{"formula": "stibnite Sb2S3", "xc": "r2SCAN+D4", "remark": "without LO-TO splitting", "top zone-centre optical mode [cm^-1]": 346}
{"formula": "åkermanite (MgCa2Si2O7)", "xc": "HSEsol", "isotropic shear modulus [GPa]": 38.5, "isotropic Young's modulus [GPa]": 102, "aggregate Poisson's ratio": 0.326, "elastic stiffness coefficient c11 [GPa]": 157, "elastic stiffness coefficient c12 [GPa]": 94.2, "elastic stiffness coefficient c13 [GPa]": 55.1, "observed": "C11 = 175 GPa (295 K, piezoelectric resonance), C13 = 66 GPa (295 K, piezoelectric resonance)"}